DFT results

Zr3PdAl3Si2 [P-62m]; PET-OMat-S (machine-learned potential); average volume per atom: 17.2 Å3/atom
Cl [P21/c], pressure: 3 GPa; G0W0+BSE; binding energy of the first direct exciton: 1.233 eV; refractive index at 589 nm including excitonic effects: 2.247
KCu3O2 (potassium copper oxide) [P-3m1]; HSE; calculated min. direct gap: 2.839 eV
Ba2AgP (barium silver phosphide) [R3m]; DFT-LDA; electron effective mass: 0.33 m0
Mg3Ir2RhSn3 intermetallic [P-62m], constrained to the Mg3Ir2RhGa3 lattice; GGA-PBEsol; basal-plane ρ_e-ph at 300 K: 10.40 uOhm cm; phonon resistivity ρ_ph parallel to c at T = 300 K: 23.34 uOhm cm; electron-phonon coupling constant λ: 0.253; mean free path of electrons at 300 K: 14.82 nm
C5Si3 [Amm2]; HSE (remark: without LO-TO splitting); maximum zone-center phonon frequency (no LO-TO splitting): 1018 cm-1
ZnSbS3 [C2/m]; rVV10; modulus of rigidity (Hill average): 12.41 GPa; VRH-averaged elastic modulus E: 32.42 GPa; Poisson's ratio (Hill): 0.306
SrAu2SiSSe3 [P1]; r²SCAN (remark: without LO-TO splitting); maximum zone-center phonon frequency (no LO-TO splitting): 489 cm-1
ordered Cd0.2Hg0.4Zn0.4S [Imm2]; r²SCAN; crystal density: 5.775 g/cc; average nearest-neighbor distance: 2.450 Å; a-axis lattice constant: 3.996 Å; b-axis lattice constant: 3.999 Å; cell length c: 28.96 Å; average S-site bond length (4 nearest neighbors): 2.471 Å
CaGaAsO [P63mc], on the lattice of CaAlAsO; GGA-PBEsol; static ε_r: 14.2
B2 PdIn; r2SCAN+rVV10; average volume per atom: 17.3 Å3/atom
TaTiMoS6 (tantalum titanium molybdenum sulfide) [P3m1]; MS-B86bl (remark: doubtful: it includes the strain energy of another functional's geometry); ΔE_f: -0.92 eV/atom
L12 Fe3Ga [Pm-3m], -1% biaxial strain in the (001) plane; LAK; average volume per atom: 13.1 Å3/atom; vs lab value: unstrained Fe3Ga (Pm-3m): volume = 12.67 Å³/atom (diffraction)
ordered Mg0.875Hg0.125O [Cmmm]; EV93; electron effective mass: 0.35 m0
ordered Al0.5Ga0.5 [Cm]; PET-OMAD-S (machine-learned potential) (remark: doubtful: the cell and its end members may not have kept one structure); alloy formation energy referenced to the R-3m phases of gallium and aluminum: -47.15 meV per atom
Co2FeAl intermetallic [Fm-3m], [111] axis strained uniaxially by -0.75%; HSE; average volume per atom: 11.4 Å3/atom